PET-MAD-S 1.6 (machine-learned potential) predicts that ordered Mg0.75Zn0.25Au (space group P4/mmm) (remark: without LO-TO splitting) has a highest optical phonon frequency at Γ of 273 1/cm.
DFT-r2SCAN gives MgP2O6 (space group C2/m) (remark: without LO-TO splitting) a highest optical phonon frequency at Γ of 1290 1/cm.
PET-OMAD-S (machine-learned potential) predicts that In2Al2PSb3 (space group P-4m2) (remark: without LO-TO splitting) has a highest optical phonon frequency at Γ of 333 1/cm.
DFT-r2SCAN predicts that lithium lead iodide (Li2PbI4) (space group C2/m) (remark: without LO-TO splitting) has a highest optical phonon frequency at Γ of 305 1/cm.
DFT-HSE06 predicts that La2Mn2O3S2 (space group I4/mmm) (remark: without LO-TO splitting) has a highest optical phonon frequency at Γ of 502 1/cm.
DFT-PBEsol gives ZnAlAsS (space group R3m) (remark: without LO-TO splitting) a highest optical phonon frequency at Γ of 406 1/cm.
SevenNet-0 (machine-learned potential) gives MgCu2SiS2Se2 (space group Fmm2) (remark: without LO-TO splitting) a highest optical phonon frequency at Γ of 419 1/cm.
rVV10 predicts that GeS2 (space group P21/c) (on the lattice of SiS2) (remark: without LO-TO splitting) has a highest optical phonon frequency at Γ of 405 1/cm.
rVV10 gives NbMo2Se2Te4 (space group P3m1) (remark: without LO-TO splitting) a highest optical phonon frequency at Γ of 271 1/cm.
DFT-r2SCAN predicts that In5N2AsSb2 (space group Cm) (remark: without LO-TO splitting) has a highest optical phonon frequency at Γ of 515 1/cm.
MACE-MPA-0 (machine-learned potential) gives SrCu2SiSe4 (space group I-42m) (on the lattice of CaCu2SiSe4) (remark: without LO-TO splitting) a highest optical phonon frequency at Γ of 401 1/cm.
DFT-HSE06 predicts that CaCu4In intermetallic (space group F-43m) (+1.5% uniaxial strain along [001], other dimensions held) (remark: without LO-TO splitting) has a highest optical phonon frequency at Γ of 226 1/cm.
DFT-r2SCAN gives In3Al3P5As (space group Cm) (on the lattice of In3Al3P5Sb) (remark: without LO-TO splitting) a highest optical phonon frequency at Γ of 414 1/cm.
PET-OMAD-S (machine-learned potential) predicts that TiIrRhPt intermetallic (space group Pmmm) (-3% uniaxial strain along [100]) (remark: without LO-TO splitting) has a highest optical phonon frequency at Γ of 223 1/cm.
EAM (force field) gives Au2Ag3 intermetallic (space group I4/mmm) (at 3 GPa) (remark: without LO-TO splitting) a highest optical phonon frequency at Γ of 152 1/cm.
DFT-r2SCAN predicts that C40 MoSi2 (remark: without LO-TO splitting) has a highest optical phonon frequency at Γ of 418 1/cm. Experimentally, MoSi2 (I4/mmm) has a highest zone-centre phonon of 440 cm⁻¹ (Raman scattering).
PET-OMAD-S (machine-learned potential) predicts that SrPdZnGa2 (space group I-4m2) (remark: without LO-TO splitting) has a highest optical phonon frequency at Γ of 197 1/cm.
DFT-PBEsol gives lead oxide (PbO2) (space group C2/m) (+3% uniaxial strain along [010], other dimensions held) (remark: without LO-TO splitting) a highest optical phonon frequency at Γ of 584 1/cm. Experimentally, unstrained PbO2 (P42/mnm) has a highest zone-centre phonon of 653 cm⁻¹ (Raman).
DFT-PBEsol predicts that Ta2Rh intermetallic (space group I4/mcm) (remark: without LO-TO splitting) has a highest optical phonon frequency at Γ of 334 1/cm.
DFT-HSE06 gives HfAlC2 (space group P4/mmm) (+2.4% uniaxial strain along [001], other dimensions held) (remark: without LO-TO splitting) a highest optical phonon frequency at Γ of 605 1/cm.
DFT-HSE06 predicts that RbSnAs (space group R3m) (remark: without LO-TO splitting) has a highest optical phonon frequency at Γ of 218 1/cm.
vdW-DF3-opt2 predicts that Cd2SiO4 (space group I4/mmm) (on the lattice of Sr2SiO4) (remark: without LO-TO splitting) has a highest optical phonon frequency at Γ of 583 1/cm.
PET-OMat-S (machine-learned potential) gives Ca4Au4Bi3As (space group Imm2) (remark: without LO-TO splitting) a highest optical phonon frequency at Γ of 196 1/cm.
DFT-PBEsol predicts that GeSi10C (space group P3m1) (-2% biaxial strain in the (0001) plane) (remark: without LO-TO splitting) has a highest optical phonon frequency at Γ of 717 1/cm.